DFT results

Q: What does r²SCAN+rVV10 give for Si₃C₂Sn [P3m1] (at a pressure of 8 GPa) (remark: doubtful: the k-mesh, or the interpolation on it, may be too coarse)?
A: The electronic DOS in a window of about ±0.2 eV centered on the Fermi energy is 0.249 states/eV per atom.

Q: What does DFT (LDA) give for tetrataenite (NiFe)?
A: The electronic DOS in a window of about ±0.2 eV centered on the Fermi energy is 0.782 states/eV per atom, the Fermi-surface average of vF is 3.670 10⁵ m/s, the spin polarization near EF is -5.05 % and the largest single-site spin moment (m_max) is 2.301 μB.
In experiments on NiFe (alloy, Fm-3m), the ordered moment is 2.6 μB (for Fe, neutron diffuse scattering).

Task: estimate the DFT-PBE result for gamma-TiH [P4₂/mmc].
Answer: electronic DOS in a window of about ±0.2 eV centered on the Fermi energy 0.563 states/eV per atom and Fermi-surface average of vF 2.532 10⁵ m/s

Task: estimate the rSCAN result for D022 Ni₃V.
Answer: electronic DOS in a window of about ±0.2 eV centered on the Fermi energy 0.616 states/eV per atom and Fermi-surface average of vF 2.917 10⁵ m/s

Q: What does DFT (LDA) give for TaMoS2Se2 [Pm]?
A: The electronic DOS in a window of about ±0.2 eV centered on the Fermi energy is 0.542 states/eV per atom.

Q: What does DFT-PBE give for NbTa₅N₃ [Cm]?
A: The electronic DOS in a window of about ±0.2 eV centered on the Fermi energy is 0.368 states/eV per atom.

Task: estimate the DFT-PBEsol result for Zr₄CN₃ [R3̄m] (+2.4% (0001) biaxial strain, out-of-plane dimension fixed).
Answer: electronic DOS in a window of about ±0.2 eV centered on the Fermi energy 0.314 states/eV per atom, strain energy Es 24.82 meV atom⁻¹ and direction-averaged in-plane stress σip (positive for tension) 13.31 GPa

Q: What does DFT-PBEsol give for NiCuO₂ [P4/mmm] (remark: doubtful)?
A: The electronic DOS in a window of about ±0.2 eV centered on the Fermi energy is 0.811 states/eV per atom and the Fermi-surface average of vF is 4.277 10⁵ m/s.